First-principles data

SrMn(CO3)2 in R-3; a learned potential, harmonic, on a structure that the potential relaxed and DFT didn't; MLIP-predicted lowest ω_opt(Γ) (< 0 if imaginary) 68 1/cm; maximum phonon frequency at Γ from a machine-learned interatomic potential (no NAC) 1450 1/cm; MLIP-predicted frequency of the softest cell-doubling mode (negative for an unstable mode) -33 1/cm; imaginary soft-mode frequency from an ML potential (most negative value, 0 if none) -33 1/cm; maximum phonon frequency (machine-learning potential) 1569 1/cm
GaAl5Te9 in Cm; DFT-r2SCAN; shear modulus of elasticity 17 GPa; tensile modulus 41 GPa
(NO)(B2F7) in P21, (001) face; r2SCAN+rVV10; surface formation energy 0.17 J/m²
keatite (SiO2) in P43212; DFT-r2SCAN; total magnetic moment per atom 0.00 Bohr magnetons per atom
ScZrTc4 in P-3m1, spin-orbit: if heavy; linear response in r2SCAN; dimensionless e-ph coupling constant 1.24
NiSi5P4 in P21; DFT-r2SCAN; cell volume per atom 17.8 Å³ per atom
Cs2BeTiO4 in F-43m; DFT-r2SCAN; total magnetic moment per atom 0.00 Bohr magnetons per atom
K5Cu3O4 in P-1, temperature: 300; Boltzmann equation in r2SCAN+U; mean phonon thermal conductivity κph at 300 K calculated using r2SCAN with a Hubbard U correction 1.01 W/m-K; smallest principal value of the lattice thermal conductivity tensor at 300 K from the Boltzmann transport equation with r²SCAN+U 0.68 W/m-K; ratio of maximum to minimum directional lattice thermal conductivity at 300 K from the Boltzmann transport equation with r2SCAN+U 1.99; mean fractional linewidth ⟨Γ/ω⟩ at T = 300 K from the r2SCAN+U phonon Boltzmann equation 5.01 %; coherence fraction κC/κL at 300 K (r2SCAN+U, BTE) 30.65 %
Gd2Ti2O7 pyrochlore, temperature: 300; Boltzmann equation in r2SCAN; average phonon linewidth-to-frequency ratio at 300 K from the Boltzmann transport equation with r2SCAN 18.70 %
gahnite (ZnAl2O4); DFT-r2SCAN; r2SCAN Boltzmann-transport lattice thermal conductivity κl along the best-conducting direction at 300 K 29.10 W/m-K
BaGeF6 in R-3m; HSE06 with spin-orbit coupling where it matters, at 300 K; HSE06 electron DOS mass 0.58 m₀
In2Ga3O6N in R3m; DFT-r2SCAN; cell volume per atom 11.5 Å³ per atom
SrBi2O4 in R-3m; HSE06+D3; total magnetic moment per atom 0.00 Bohr magnetons per atom
trirutile Ta2VO6; DFT-HSE06; formation enthalpy -2.90 eV per atom
ZnHfN2 in P3m1, (10-13) face; DFT-r2SCAN (remark: may be polar); surface formation energy 1.79 J/m²
NiPS in Pbcn; HSE06+D3; total magnetic moment per atom 0.00 Bohr magnetons per atom
breyite (CaSiO3); DFT-r2SCAN; cell volume per atom 12.5 Å³ per atom; vs measured: volume = 13.36 Å³/atom (diffraction)
Sr4TiTa3O12 in Cmmm; DFT-r2SCAN; total magnetic moment per atom 0.00 Bohr magnetons per atom
NaSiB3 in Pnma; a fit to the RPA's screening (on r2SCAN's bands); range-separation parameter of the model dielectric function 1.26 Å⁻¹
K2LiVO4 in P21/c; DFT-PBEsol; mass per unit volume 2.61 g cm⁻³
WN2H2 in P-3m1; DFT-r2SCAN; polarization contrast in reflectance at 633 nm 61 points
Y3AlC3 in Pnma; DFT-r2SCAN; incompressibility 117 GPa
CaMg2Ga2P4 in R-3m; DFT-r2SCAN; cell volume per atom 21.4 Å³ per atom
FeCoB2 in Pmmn; DFT-r2SCAN; incompressibility 271 GPa